Simulation summary

AlB2 [P6/mmm, hexagonal], Cu_Al defect, 1 in 8 by DFT (r2SCAN) -> unit-cell parameter a 2.997 Å, c 3.244 Å, doped-site bond distance d_avg, averaged over the 12 nearest neighbours 2.384 Å, relative change in volume per atom -0.255 %
Ta5Pd (101) surface [P4/mmm, tetragonal], 12.4 Å film by hybrid DFT (HSE06) -> electronic density of states near the Fermi level (within about 0.2 eV) 0.687 states/eV per atom
La6OsI10 [P-1, triclinic], Os_i× defect, 34-atom cell by N12-SX (remark: doubtful: a hybrid seldom loses a moment, so this one has probably kept a false state from its start) -> calculated widest DOS gap near the Fermi level EF 0.634 eV, calculated HOMO-LUMO gap 0.634 eV, total magnetization of the cell 0.000 μ_B, maximum local spin moment 0.083 μ_B
Sr3Co2O4Cl2 [I4/mmm], (101) surface, 7.6 Å film by DFT (PBEsol) -> surface energy γ 0.82 J/m²
Cs2NiCl5 (100) surface [I4mm, tetragonal], 14.4 Å film by DFT (r2SCAN) -> conduction band minimum below the vacuum level 5.86 eV
Al8NP7 [P-4m2, tetragonal] by DFT (r2SCAN) -> unit-cell parameter a 7.558 Å, c 5.300 Å
MgLaCu [P-62m, hexagonal], V_Cu× defect (9-fold site), 27-atom cell by r2SCAN+SOC -> electronic density of states near the Fermi level (within about 0.4 eV) 0.848 states/eV per atom
HgS [Cmc21] by hybrid DFT (HSE06) -> calculated band gap Eg 0.51 eV; vs experiment: HgS (red HgS, P3121): band gap = 2.1 eV
Sc3AsTe (100) surface [P21/m, monoclinic], 12.8 Å film by DFT (LDA) -> WF 2.43 eV
ThNiAl [P31m, trigonal], Pb_Al defect, 1 in 9 by SevenNet-0 (machine-learned potential) -> energy of substitution 0.83 eV
In7GaAs5Sb3 [Pm, monoclinic], Ge_As defect (site 4 of 5), 1 in 10 by SCAN+rVV10 -> calculated HOMO-LUMO gap 0.000 eV
CoPt2Ni (100) surface [I4/mmm, tetragonal], 9.4 Å film by r2SCAN+rVV10 -> electronic density of states near the Fermi level (within about 0.2 eV) 0.830 states/eV per atom, spin polarization near the Fermi level -55.99 %, maximum local spin moment 2.288 μ_B
Hf4TiN5 (001) surface [I4/m, tetragonal], 8.9 Å film by DFT (PBEsol) -> surface energy γ 1.68 J/m²
ScAlN2 [C2/m], C substituting for N (site 1 of 4), 1 in 16 by PET-OMAD-S (machine-learned potential) -> energy of substitution 3.91 eV
Hf3Ti2Se8Te2, Sb_Se defect (site 1 of 8) in a sheet, 1 in 16 by optPBE-vdW (remark: doubtful: it includes the strain energy of another functional's geometry) -> energy of substitution 1.93 eV
In3Ga5Se4S4 [P3m1, trigonal], Te_Se defect (site 2 of 4), 1 in 12 by r2SCAN+D3(BJ) -> calculated widest DOS gap near the Fermi level EF 1.059 eV, calculated HOMO-LUMO gap 1.059 eV
TaRu3Si2 [P4/mmm, tetragonal] by DFT (LDA) (remark: doubtful: the average over energy may be far from the value at the Fermi level itself, and can even change the other way) -> electronic density of states near the Fermi level (within about 0.4 eV) 0.545 states/eV per atom
WH [P-3m1], Ta substituting for W, 1 in 18 by AM05 (remark: doubtful: it includes the strain energy of another functional's geometry) -> energy of substitution -0.20 eV
Sc5RhPd4 (101) surface [P4/mmm, tetragonal], 12.8 Å film by DFT (r2SCAN) (remark: doubtful: the k-mesh, or the interpolation on it, may be too coarse) -> electronic density of states near the Fermi level (within about 0.2 eV) 0.537 states/eV per atom
AgInHfS3 (110) surface [Cmcm, orthorhombic], 3.5 Å film by DFT (r2SCAN) -> VBM depth below vacuum 4.73 eV
Cu6BiSbTe8 [Amm2, orthorhombic] by DFT (PBEsol) (remark: doubtful: the k-mesh, or the interpolation on it, may be too coarse) -> unit-cell parameter a 8.524 Å, b lattice parameter 8.573 Å
blossite (Cu2V2O7) by HISS (remark: not the ground state) -> calculated band gap Eg 3.99 eV; vs experiment: band gap = 2.13 eV (powder, diffuse reflectance)
AgInSe2 [R-3m, rhombohedral], Mn_Ag defect, 14.3% Mn by DFT (r2SCAN) (remark: doubtful: the moment doesn't fit the electron count, so bands are partly filled on this k-mesh) -> calculated HOMO-LUMO gap 0.000 eV
GeSSe, 2D slab by DFT (r2SCAN) (remark: doubtful) -> conduction band minimum below the vacuum level 3.96 eV